Simulation summary

## La6Rh10Pt2Ga3As9 (C2), middle pair
r2SCAN meta-GGA results
N(E) within ~0.4 eV of E_F: 0.545 states/eV per atom

## HfTiSb (P4/nmm), indium atom occupying an antimony lattice site, 1 of 8 replaced
HSE06 hybrid DFT results
N(E) within ~0.4 eV of E_F: 0.460 states/eV per atom

## HfNb₂Ge (Cmcm)
OFR2 results
calculated band gap: 0.00 eV

## ordered InP₀.₅Sb₀.₅ (P1), neutral antimony on the indium site (site 2 of 4), relative to the pure elements, supercell of 32 atoms
PET-MAD-S 1.6 (machine-learned potential) results
E_f: 1.65 eV

## NaLiCO₃ (P6₃/mmc)
DFT (PBEsol) results
mean atomic volume: 11.9 Å3/atom
measured: NaLiCO3 (P1): volume 10.78 Å³/atom (295 K, diffraction)

## (101)-oriented LuAu₄ surface (I4/m), t_film = 10.5 Å
r2SCAN meta-GGA results
E_surf: 1.33 J/m^2

## (0001)-oriented Sc₄Co₂Cu surface (R-3m), t_film = 21.1 Å
MS-PBEl results
work function φ: 2.68 eV

## Ni₅AgIn₉ (P31m), neutral indium vacancy (next to 1 Ag, 6 In and 5 Ni), 30-site supercell
HSE06 hybrid DFT results
N(E) within ~0.4 eV of E_F: 0.267 states/eV per atom

## Zr₃B₄ (Immm), neutral interstitial carbon atom, B-rich environment, 35 atoms per supercell
vdW-DF3-opt2 results
remark: doubtful: it includes the strain energy of another functional's geometry
E_f: -0.31 eV

## Zr3GeO8 (I-42m), Re substituting for Ge, 1 in 4
DD-r²SCANH results
remark: doubtful
calculated widest band gap in the vicinity of the Fermi level: 2.394 eV

## Y₂TiIrSi₂ (P-4m2)
r2SCAN meta-GGA results
lattice parameter a: 3.991 angstrom
c-axis lattice parameter: 7.307 angstrom
crystal density: 6.763 g/cm^3
mean nearest-neighbour distance: 2.697 angstrom
average distance d_avg from Ti to the 8 nearest atoms: 2.694 angstrom

## Hf₄CN (Cmmm)
MACE-MPA-0 (machine-learned potential) results
formation energy from the elements: -0.99 eV atom⁻¹